DFT results

formula; space group; system; functional; V/N [Å³ per atom]; lab value
hexagonal FeGe; P6/mmm; ferromagnetic order; PBEsol; 13.9; FeGe (P213): volume 12.89 Å³/atom (diffraction)